First-principles data

| Crystal | Space group | System | Functional | Remark | Result | observed |
|---|---|---|---|---|---|---|
| Fe<sub>3</sub>TlTe<sub>3</sub> | P6<sub>3</sub>/m | - | LDA | - | magnetization M 0.87 μ_B/atom | - |
| CsKZnSe2 | P-4m2 | - | PBEsol | - | atomic volume 31.1 Å3/atom | - |
| Mg<sub>2</sub>SnGeO<sub>6</sub> | R3 | - | MACE-MPA-0 (machine-learned potential) | without LO-TO splitting | top zone-centre optical mode 677 cm^-1 | - |
| aluminium tantalate | P-4m2 | - | r2SCAN+D3(BJ) | - | heat of formation -3.01 eV atom⁻¹ | - |
| AgFeC<sub>2</sub>O<sub>6</sub> | R-3 | -3% uniaxial deformation along [0001] | LDA+U | not the ground state | magnetization M 0.50 μ_B/atom | - |
| wurtzite CdO | P63mc | - | PBEsol | - | G<sub>Hill</sub> 16.27 GPa; VRH Young's modulus 46.35 GPa; elastic tensor component C<sub>11</sub> 137.1 GPa; elastic tensor component C<sub>12</sub> 105.1 GPa; elastic tensor component C<sub>13</sub> 90.71 GPa; elastic tensor component C<sub>33</sub> 103.7 GPa | - |
| CuCoSe<sub>2</sub> | P3m1 | - | PBE | not the ground state | calculated density 5.815 g/cm³; average nearest-neighbor distance ⟨d<sub>NN</sub>⟩ 2.326 Å; lattice parameter a 3.799 Å; lattice parameter c 6.406 Å; mean distance between the cobalt site and the 4 closest atoms 2.316 Å | - |
| MnBi2Se2Te2 | R3m | -2% biaxial strain in the (0001) plane | rev-vdW-DF2 | - | lattice parameter a 4.111 Å; lattice parameter c 40.41 Å; calculated density 7.462 g/cm³; average nearest-neighbor distance ⟨d<sub>NN</sub>⟩ 2.867 Å; min. Te–1NN distance 2.892 Å; maximum first-shell bond length around tellurium 3.238 Å | - |
| beta-trilithium arsenate | - | under biaxial strain of +1.5% in the (001) plane | r2SCAN+D4 | - | electron band mass 0.59 m0 | - |
| K<sub>2</sub>GaBO<sub>4</sub> | F-43m | pressure: 7.5 GPa | r2SCAN | without LO-TO splitting | top zone-centre optical mode 1123 cm^-1 | - |
| Sn<sub>3</sub>Ge<sub>3</sub>Si<sub>6</sub>N<sub>16</sub> | P1 | - | r2SCAN | - | lattice parameter a 5.976 Å; b lattice parameter 8.133 Å; lattice parameter c 8.145 Å; calculated density 4.670 g/cm³; average nearest-neighbor distance ⟨d<sub>NN</sub>⟩ 1.768 Å | - |
| FeSnS3 | R3m | - | rev-vdW-DF2 | not the ground state | calculated density 4.809 g/cm³; average nearest-neighbor distance ⟨d<sub>NN</sub>⟩ 2.410 Å; lattice parameter a 3.528 Å; lattice parameter c 26.01 Å; mean distance between the iron site and the 6 closest atoms 2.328 Å | - |
| NbWS<sub>2</sub>Se<sub>2</sub> | P3m1 | - | rev-vdW-DF2 | - | density of electronic states g(E) within roughly 0.4 eV on either side of the Fermi level 0.426 states/eV per atom | - |
| Al<sub>3</sub>P<sub>2</sub>As | P3m1 | -1% uniaxial deformation along [0001] | GFN1-xTB (tight binding) | - | E<sub>strain</sub> 0.770 meV/atom; uniaxial tensile stress (negative in compression) -1.154 GPa | - |
| rock-salt EuS | Fm-3m | - | PBE | doubtful | density of electronic states g(E) within roughly 0.2 eV on either side of the Fermi level 0.726 states/eV per atom; electron spin polarization in an energy window around E<sub>F</sub> 82.94 % | - |
| rutile germania | - | pressure: 15 GPa | PBEsol | - | atomic volume 8.9 Å3/atom | GeO2 (P42/mnm) at ambient pressure: volume = 9.23 Å³/atom (diffraction) |
| Co2NiSi6 | I4/mmm | +1.2% biaxial strain in the (001) plane | r2SCAN | - | density of electronic states g(E) within roughly 0.2 eV on either side of the Fermi level 0.224 states/eV per atom; E<sub>strain</sub> 2.751 meV/atom; average in-plane stress (tensile positive) 2.834 GPa | - |
| MoSSe | - | sheet, +2% biaxial strain in its plane | PBEsol | - | E<sub>strain</sub> 10.50 meV/atom; average in-plane stress (tensile positive) 2.900 N/m | - |
| B2 nickel monoaluminide | - | - | PBEsol | - | density of electronic states g(E) within roughly 0.2 eV on either side of the Fermi level 0.411 states/eV per atom; mean magnitude of the group velocity on the Fermi surface 7.209 10⁵ m/s; direction-averaged ω<sub>p</sub> 7.247 eV; direction-averaged ρλ 7.215 10⁻¹⁶ Ω m²; basal-plane Drude plasma energy ħω_p 7.241 eV; c-axis unscreened plasma energy 7.218 eV | - |
| Ag<sub>2</sub>SnBr<sub>6</sub> | Fm-3m | - | HSE06@PBE | - | calculated E<sub>g</sub>^dir 1.616 eV | - |
| Al4P3As | R3m | +4.5% shear strain between [1-100] and [0001] | BLYP | - | calculated energy band gap 1.59 eV | - |
| Cs2YAgF6 | Fm-3m | +4.5% biaxial strain in the (110) plane | PBE | - | atomic volume 21.6 Å3/atom | - |
| VFe<sub>2</sub>Al | Fm-3m | - | SevenNet-l3i5 (machine-learned potential) | - | atomic volume 11.6 Å3/atom | - |
| InGaAl2O6 | #155 | R32 configuration, 100% heteroatomic pairs | mBJ | - | calculated energy band gap 4.83 eV | - |